{"compound": "U5Ce2O13", "space_group": "R-3m", "method": "r2SCAN+U", "formation energy [eV atom⁻¹]": -3.70}
{"compound": "ZnMgTe2", "space_group": "I-42d", "method": "HSEsol", "calculated minimum direct energy gap [eV]": 2.72, "D_calc [g cm⁻³]": 4.70, "energy above the convex hull of competing phases [meV per atom]": 13}
{"compound": "Sc2NH3", "space_group": "P-3m1", "method": "r²SCAN", "D_calc [g cm⁻³]": 3.66, "energy above the convex hull of competing phases [meV per atom]": 37, "E_coh per atom [eV atom⁻¹]": 4.40, "density of states at the Fermi level [per eV per atom]": 0.06}
{"compound": "CaPbCr2O6", "space_group": "Imm2", "method": "r²SCAN", "largest local moment [μ_B]": 1.88, "magnetization [T]": 0.00, "absolute spin polarisation at the Fermi level [%]": 0.0}
{"compound": "RhCoSr2O6", "space_group": "C2/m", "method": "r2SCAN+U", "largest local moment [μ_B]": 2.89, "magnetization [T]": 0.59, "absolute spin polarisation at the Fermi level [%]": 100, "ferromagnetic stabilization energy relative to the lowest competing magnetic order [meV per magnetic atom]": 39}
{"compound": "VCrLiF6", "space_group": "R3", "method": "r²SCAN", "D_calc [g cm⁻³]": 3.61, "energy above the convex hull of competing phases [meV per atom]": 30, "E_coh per atom [eV atom⁻¹]": 4.77}
{"compound": "In3CsO5", "space_group": "Pnma", "method": "r²SCAN", "volume per atom [A^3/atom]": 15.7}
{"compound": "PdTh", "space_group": "Pnma", "method": "GGA-PBE", "D_calc [g cm⁻³]": 11.41, "energy above the convex hull of competing phases [meV per atom]": -35, "E_coh per atom [eV atom⁻¹]": 5.76, "density of states at the Fermi level [per eV per atom]": 0.93}
{"compound": "Li3Cu2O4", "space_group": "C2/m", "method": "r2SCANh", "volume per atom [A^3/atom]": 9.5, "measured": "volume 9.74 Å³/atom (diffraction)"}
{"compound": "ZnMg7", "space_group": "Im-3m", "method": "r²SCAN", "net spin moment [μ_B/atom]": 0.00}
{"compound": "NaInSn2", "space_group": "P212121", "method": "mBJ", "calculated offset of the smallest direct gap above Eg from the modified Becke–Johnson (mBJ) potential [eV]": 0.22}
{"compound": "Ga2Eu", "space_group": "P6_3/mmc", "method": "GGA-PBE", "net spin moment [μ_B/atom]": 2.33}
{"compound": "Mo3YCa2O8", "space_group": "R-3m", "method": "r2SCAN+U", "D_calc [g cm⁻³]": 4.91, "energy above the convex hull of competing phases [meV per atom]": 36}
{"compound": "CuYBaSe3", "space_group": "Cmcm", "method": "r2SCAN+rVV10", "D_calc [g cm⁻³]": 5.73, "energy above the convex hull of competing phases [meV per atom]": -60, "E_coh per atom [eV atom⁻¹]": 4.99}
{"compound": "LiRbSe", "space_group": "P4/nmm", "method": "r2SCAN+rVV10", "volume per atom [A^3/atom]": 26.0}
{"compound": "Ni3Lu4", "space_group": "I-43d", "method": "r²SCAN", "D_calc [g cm⁻³]": 10.45, "energy above the convex hull of competing phases [meV per atom]": 98, "E_coh per atom [eV atom⁻¹]": 4.76, "density of states at the Fermi level [per eV per atom]": 0.53}
{"compound": "zinc metaphosphate", "space_group": "P1", "method": "r²SCAN", "r2SCAN electronic dielectric constant": 2.22}
{"compound": "bismuth nickel manganese oxide", "space_group": "P2_1/c", "method": "r²SCAN", "net spin moment [μ_B/atom]": 0.50, "measured": "Bi2NiMnO6 (C2): saturation moment per atom 0.4 μB (bulk)"}
{"compound": "Pd2FeRb2Se4", "space_group": "Fmmm", "method": "r2SCAN+rVV10", "largest local moment [μ_B]": 2.16, "magnetization [T]": 0.00, "ferromagnetic stabilization energy relative to the lowest competing magnetic order [meV per magnetic atom]": -22}
{"compound": "TlCu2Br3", "space_group": "Cc", "method": "r2SCAN+rVV10", "D_calc [g cm⁻³]": 6.07, "E_coh per atom [eV atom⁻¹]": 3.00}
{"compound": "MgLi4F6", "space_group": "C2", "method": "r²SCAN", "volume per atom [A^3/atom]": 9.1}
{"compound": "As", "space_group": "Pmma", "method": "r²SCAN", "volume per atom [A^3/atom]": 24.4, "measured": "As (R-3m): volume 21.33 Å³/atom (78 K, diffraction)"}
{"compound": "PtLaSb", "space_group": "P6_3mc", "method": "r2SCAN+rVV10", "modulus of elasticity in shear [GPa]": 37, "tensile modulus [GPa]": 100}
{"compound": "sodium tetrafluoroaluminate", "space_group": "Cmcm", "method": "GGA-PBE", "net spin moment [μ_B/atom]": 0.00}